- ScSbSeTe2, sheet: PBEsol length of lattice vector a 4.067 Å, average nearest-neighbor distance ⟨d_NN⟩ 2.872 Å, thickness t measured between outermost atomic centres 6.836 Å, mean Se–neighbor distance (6 nearest neighbors) 2.935 Å
- GaBSb2 (R3m), Ge substituting for Sb (next to 1 B and 3 Ga), 25% Ge: r²SCAN length of lattice vector a 3.883 Å, c-axis lattice parameter 19.98 Å, average distance from the dopant site to its 4 nearest neighbors 2.355 Å, relative change in volume per atom -6.951 %
- stannite Cu2MnSnS4 (I-42m, no. 121), point defect Cd_Cu, 1 in 8: PBEsol length of lattice vector a 5.467 Å, c-axis lattice parameter 10.76 Å, average distance from the dopant site to its 4 nearest neighbors 2.502 Å, relative change in volume per atom 2.658 %
- wurtzite LiF: r²SCAN length of lattice vector a 3.079 Å, c-axis lattice parameter 4.765 Å
- GaAl5N6 (P3m1, no. 156): PBEsol length of lattice vector a 3.126 Å, c-axis lattice parameter 15.08 Å
- Li3Al2 (R-3m, no. 166): PBE length of lattice vector a 4.459 Å, c-axis lattice parameter 14.15 Å, density 1.529 g/cc, average nearest-neighbor distance ⟨d_NN⟩ 2.734 Å, shortest nearest-neighbor distance 2.719 Å; vs experiment: a = 4.508, c = 14.259 Å
- cubic PdSe2, point defect Sb_Se, 1 in 16: r²SCAN length of lattice vector a 6.258 Å, average distance from the dopant site to its 4 nearest neighbors 2.632 Å, relative change in volume per atom 1.009 %
- α-SrSi2: r²SCAN length of lattice vector a 6.544 Å; vs experiment: a = 6.534 Å (polycrystal, powder X-ray diffraction)
- InAl2AsSb2 (Cm, no. 8): r²SCAN length of lattice vector a 14.38 Å, b-axis length 4.330 Å, c-axis lattice parameter 6.132 Å, density 4.675 g/cc, average nearest-neighbor distance ⟨d_NN⟩ 2.575 Å, conventional-cell β 114.9 °
- HgZnSe2 (P3m1, no. 156), point defect Bi_Se (next to 3 Hg and 1 Zn), 1 in 16: r²SCAN length of lattice vector a 4.153 Å, c-axis lattice parameter 14.14 Å, average distance from the dopant site to its 4 nearest neighbors 2.753 Å, relative change in volume per atom 1.230 %
- Ti3Co3Ge2Si (P3), As substituting for Ge (next to 3 Co and 6 Ti), 1 in 6: PBEsol length of lattice vector a 6.031 Å, c-axis lattice parameter 3.719 Å, average distance from the dopant site to its 9 nearest neighbors 2.513 Å, relative change in volume per atom -0.185 %
- ScGa2AlN4 (P-42m, no. 111): PBE length of lattice vector a 4.625 Å, c-axis lattice parameter 4.558 Å